- BaCaF4 in P4/mmm, (001) biaxial strain, ε = +1%: LDA volume 15.5 Å3/atom
- manganese monotelluride in P63/mmc, external pressure of 1 GPa: WC calculated energy gap 0.00 eV [experimental value: MnTe (P63/mmc): band gap = 1.3 eV (roughly, an indirect gap, at liquid-helium temperature, on a bulk sample)]
- Si5GeP8 in Pm: PBEsol formation enthalpy 0.02 eV per atom
- Ag3Cu3Sn2 in Amm2: PET-OMat-S (machine-learned potential) wavenumber of the lowest-lying optical phonon at the Brillouin zone centre (negative if imaginary) 48.49 1/cm
- VMo2N3 in P-6m2, +2.4% biaxial strain in the (11-20) plane: LDA mean density of states in a window of roughly ±0.4 eV centred on E_F 0.507 states/eV per atom
- Ga2AlAs3 in Imm2, (001) biaxial strain, ε = -0.8%: HSEsol calculated energy gap 1.71 eV
- ScAlN2 in P4/mmm: PBEsol wavenumber of the lowest-lying optical phonon at the Brillouin zone centre (negative if imaginary) 190.1 1/cm
- niobium monophosphide in F-43m: revPBE formation enthalpy -0.08 eV per atom
- LaCuPCl in R3m: PET-MAD-S 1.6 (machine-learned potential) elastic constant C11 50.23 GPa, elastic constant C12 25.29 GPa, elastic constant C13 28.42 GPa, elastic constant C33 76.40 GPa, elastic constant C44 -6.40 GPa
- Bi2FeAlO6 in R3, (0001) biaxial strain, ε = +1%: PBEsol (remark: not the ground state) volume 11.9 Å3/atom
- Pd6GeSi2 in P-6: r²SCAN volume 14.5 Å3/atom
- Nb2CuAl in Pmmm, (001) biaxial strain, ε = +2%: PET-MAD-S 1.6 (machine-learned potential) volume 16.0 Å3/atom
- wurtzite gallium monophosphide in P63mc, (0001) biaxial strain, ε = +3%: PBEsol volume 21.5 Å3/atom [experimental value: unstrained GaP (F-43m): volume = 20.24 Å³/atom (diffraction)]
- Ru2GeSi in P21: PBE (remark: doubtful: the gap is so narrow that the bands may be crossed or inverted) calculated energy gap 0.13 eV [experimental value: RuSi0.5Ge0.5 (alloy, P213): band gap = 0.2 eV (electrical transport)]
- Ti3W3C2N4 in P3m1: MACE-MPA-0 (machine-learned potential) elastic constant C44 95.29 GPa, ν (Hill average) 0.367, polycrystalline longitudinal sound velocity 5.969 km/s, polycrystalline shear wave velocity 2.737 km/s, Debye temperature (elastic) 426.8 K
- gallium monoarsenide in I4mm, external pressure of 1.5 GPa: GFN1-xTB (tight binding) wavenumber of the lowest-lying optical phonon at the Brillouin zone centre (negative if imaginary) 136.2 1/cm
- TiMoN2 in P-3m1, at 15 GPa: PBE+SOC mean density of states in a window of roughly ±0.2 eV centred on E_F 0.246 states/eV per atom
- NbWS4, two-dimensional crystal, uniaxial strain of -2% in the sheet plane, transverse to the shortest primitive vector: PBEsol resulting in-plane strain in the transverse direction 0.577 %
- Li2TaNbO6 in R3, +2.25% biaxial (10-10) strain at constant perpendicular cell length: RPBE energy relative to the unstrained structure 6.186 meV per atom, average of the two in-plane principal stresses (tension taken as positive) 3.449 GPa
- In3Ga5N4As4 in P3m1, -0.75% uniaxial strain along [1-100]: PBE energy relative to the unstrained structure 0.324 meV per atom, uniaxial stress (tension positive) -0.646 GPa
- CoNi2Ge6 in I4/mmm: LDA calculated energy gap 0.00 eV
- Co2Pd in Cmcm, ISPIN = 1: LDA mean density of states in a window of roughly ±0.2 eV centred on E_F 2.859 states/eV per atom
- ScGa3O6 in Cm: r²SCAN lattice parameter a 11.17 angstrom, lattice parameter b 3.056 angstrom, unit-cell edge length c 6.478 angstrom, ρ 5.464 g cm⁻³, ⟨d_NN⟩ 1.922 angstrom, interaxial angle β in the conventional cell 105.8 °
- Sn2CGe in R3m: PBEsol ρ 6.141 g cm⁻³, ⟨d_NN⟩ 2.316 angstrom, lattice parameter a 3.899 angstrom, unit-cell edge length c 19.84 angstrom, mean radius of the first coordination shell around the tin site 2.297 angstrom